Computed values

According to r2SCAN meta-GGA, Pb₂TeO₅ (C2/m) has an electron effective mass of 0.60 electron masses. At the DFT (PBE) level, B₃Al₃As₃Bi₂Sb (Cm) shows a calculated band gap of 0.43 eV. According to B3PW91, zinc-blende AlP (F-43m) has a calculated band gap of 2.86 eV. When it is measured, the band gap is 2.45 eV (300 K, indirect). At the PET-OMAD-S (machine-learned potential) level, RbCd₂AsS (I-4m2) shows a volume of 31.3 Å³ per atom. At the PBEsol+D3(BJ) level, rutile MgF₂ (P4₂/mnm) (at 10 gigapascals) shows a calculated smallest direct gap of 7.536 eV. Measurements on MgF2 (P42/mnm) at ambient pressure find an optical gap of 11.8 eV (single crystal). According to PET-OMat-S (machine-learned potential), CrFe₃O₆ (R3) (remark: without LO-TO splitting) has a highest zone-center phonon of 638 cm⁻¹. At the PBE0@PBE level, wurtzite CdS (P6₃mc) (-1.2% (0001) biaxial strain) shows a calculated smallest direct gap of 2.808 eV. In experiments on unstrained CdS (P63mc), the band gap is 2.58 eV (at 1.3 K). According to HSE06 hybrid DFT, TiSiO4 (Cmmm) has a calculated smallest direct gap of 2.643 eV. At the DFT (PBEsol) level, BaS₂ (I4/mmm) (remark: without LO-TO splitting) shows a highest zone-center phonon of 501 cm⁻¹. Experiment gives BaS2 (C2/c) a highest zone-centre phonon of 474 cm⁻¹ (nanostructure, Raman). According to DFT (PBE), zinc-blende CdTe (uniaxial [111] strain of +1%) has an energy relative to the unstrained cell of 0.532 meV/atom and a uniaxial stress, positive in tension of 0.461 GPa. At the optB86b-vdW level, Fe₂Co (Fmmm) shows a density of states within about 0.2 eV of the Fermi level of 0.782 states/eV per atom, a mean Fermi velocity of 3.536 10⁵ m/s, a spin polarisation near the Fermi level of -35.66 % and a largest spin moment on one atom of 2.469 μB. At the DFT-LDA level, Cu₃TaSe₂S₂ (Cmm2) (+1% (001) biaxial strain) shows a volume of 20.5 Å³ per atom.